Calculated properties

ZrNbW (Imma) was studied in DFT (PBEsol), where its volume equals 19 Å³ per atom.

Ni2CuGa (I4/mmm) was studied in DFT (PBEsol), where its volume equals 11 Å³ per atom.

Ti6PdSn2 (P-62m) was studied in HSEsol, where its volume equals 17 Å³ per atom.

LaTi2CoIr (Cmcm) was studied in DFT (PBEsol), where its volume equals 18 Å³ per atom.

titanium aluminide (TiAl) (Pmma) was studied in SevenNet-0 (machine-learned potential), where its volume equals 16 Å³ per atom.

MgAuZn2Se4 (I-42m) (biaxial ε∥ = +1.2%, (001) plane) was studied in r2SCAN meta-GGA, where its volume equals 24 Å³ per atom.

Co2NiGe2 (R3m) (+1.6% uniaxial strain along [11-20]) was studied in r2SCAN meta-GGA, where its volume equals 12 Å³ per atom.

Within r2SCAN meta-GGA, Rh2PtCu3 (Amm2) is found to have a volume of 13 Å³ per atom.

Within HSE06 hybrid DFT, Cs2KTlCl6 (Fm-3m) is found to have a volume of 35 Å³ per atom.

Cs2GeCl5Br (I4mm) was studied in PET-OMat-S+D3(BJ) (machine-learned potential), where its volume equals 31 Å³ per atom.

Within HSE06 hybrid DFT, CsRbK2ZnP2 (R3m) is found to have a volume of 38 Å³ per atom.

Within r2SCAN+SOC, MoSiC2 (P3m1) is found to have a volume of 11 Å³ per atom.

Within r2SCAN meta-GGA, TiNb2Al9 (P-3m1) is found to have a volume of 16 Å³ per atom.

molybdenum dioxide (MoO2) (R3m) was studied in rVV10, where its volume equals 12 Å³ per atom. When MoO2 (P21/c) is measured, the volume is 10.96 Å³/atom (diffraction).

CdPb4SSe4 (I-4m2) was studied in HSE06 hybrid DFT, where its volume equals 37 Å³ per atom.

Within WC, cubic BZO (Pm-3m) is found to have a volume of 15 Å³ per atom. When it is measured, the volume is 14.73 Å³/atom (diffraction).

Within HSE06 hybrid DFT, Sr2AuAs (Fm-3m) is found to have a volume of 28 Å³ per atom.

ruthenium monoboride (RuB) (P-6m2) was studied in CHGNet 0.3.0 (machine-learned potential), where its volume equals 10 Å³ per atom.

Cu2TeI6 (R-3) was studied in HSE06+D3, where its volume equals 37 Å³ per atom.

Within PET-OMAD-S (machine-learned potential), Mg2ZnO3 (P-6m2) (biaxial ε∥ = -1%, (0001) plane) is found to have a volume of 11 Å³ per atom.

Within vdW-DF3-opt1, SrPtTeO6 (P312) (-1.5% biaxial strain in the (0001) plane) is found to have a volume of 14 Å³ per atom.

Within r2SCAN meta-GGA, GaNbO4 (Pnc2) is found to have a volume of 11 Å³ per atom. Experimentally, GaNbO4 (C2) has a volume of 12.59 Å³/atom (diffraction).

Within r2SCAN+SOC, TiNb2CN2 (P-3m1) is found to have a volume of 11 Å³ per atom.

Within SevenNet-0 (machine-learned potential), Sc2CdIn (Fm-3m) is found to have a volume of 23 Å³ per atom.